[DFT (r2SCAN)] Fe4RhSn (space group P4/mmm, No. 123): atomic volume = 13.5 Å³/atom
[r2SCAN+rVV10] LiBa2AlGe2 (space group Ibam, No. 72): Λ_50 at 300 K (phonon BTE, r2SCAN) = 33.3 nm, τ_4ph⁻¹/τ_tot⁻¹ for heat-carrying modes (r2SCAN-BTE, T = 300 K) = 5.0 %
[DFT (r2SCAN)] MnVO4 (space group Cmcm, No. 63), temperature: 300: τ_4ph⁻¹/τ_tot⁻¹ for heat-carrying modes (r2SCAN-BTE, T = 300 K) = 4.4 %, Λ_50 at 300 K (phonon BTE, r2SCAN) = 17.4 nm
[DFT (r2SCAN)] hexagonal diamond Si (space group P63/mmc), (0001) surface: surface energy γ = 1.80 J/m2 [experimental value: Si (Fd-3m): surface energy = 1.24 J/m² (single crystal, solid-vapour)]
[Boltzmann equation in r2SCAN+U] Ba4FeTaO8 (space group Cmmm, No. 65): proportion of κ_lat due to intermode phonon tunnelling at 300 K (Boltzmann transport, r²SCAN+U) = 8.00 %, mean fractional phonon linewidth ⟨Γ/ω⟩ at T = 300 K from r²SCAN+U = 2.6 %
[DFT (r2SCAN)] Hf2ZnN (0 2 1) surface (space group Cmcm, No. 63): WF = 3.90 eV
[r2SCAN+rVV10, for the best-conducting or the mean polarisation] ScMgIn (space group P-62m, No. 189) (remark: above a zero of ε1 at 0.25 eV that is too damped to count): energy of the first plasmon for the polarisation of highest conductivity or averaged over polarisations = 12.46 eV
[DFT (r2SCAN)] NaSn (space group I41/acd): atomic volume = 29.7 Å³/atom [experimental value: volume = 29.85 Å³/atom (295 K, diffraction)]
[hybrid DFT (HSE06)] Sr3Si2As4 (space group C2/c, No. 15): calculated min. direct gap = 1.54 eV, calculated E_g^SOC = 1.51 eV
[DFT (r2SCAN)] La6MoO12 (space group R-3, No. 148): crystal density = 6.13 g/cm^3, decomposition energy ΔE_d (compound minus competing phases) = 6 meV/atom, cohesive energy per atom = 6.76 eV atom⁻¹
[DFT (r2SCAN)] Gd3GaO6 (space group Cmc21): crystal density = 7.64 g/cm^3, decomposition energy ΔE_d (compound minus competing phases) = -8 meV/atom, cohesive energy per atom = 6.53 eV atom⁻¹
[a learned potential, harmonic, on a structure that the potential relaxed and DFT didn't] AgCuHgSnS4 (space group I-4, No. 82): lowest zone-center optical phonon frequency (MLIP, imaginary shown as negative) = 30 cm-1, highest Γ-point phonon frequency without LO-TO splitting (machine-learning potential) = 359 cm-1, minimum phonon frequency over cell-doubling q-points with a machine-learned interatomic potential (negative values denote imaginary frequencies) = 29 cm-1, MLIP minimum phonon frequency ω_min (negative if imaginary, otherwise 0) = 0 cm-1, MLIP maximum phonon frequency = 369 cm-1, first moment of the normalised phonon DOS from a machine-learned potential = 180 cm-1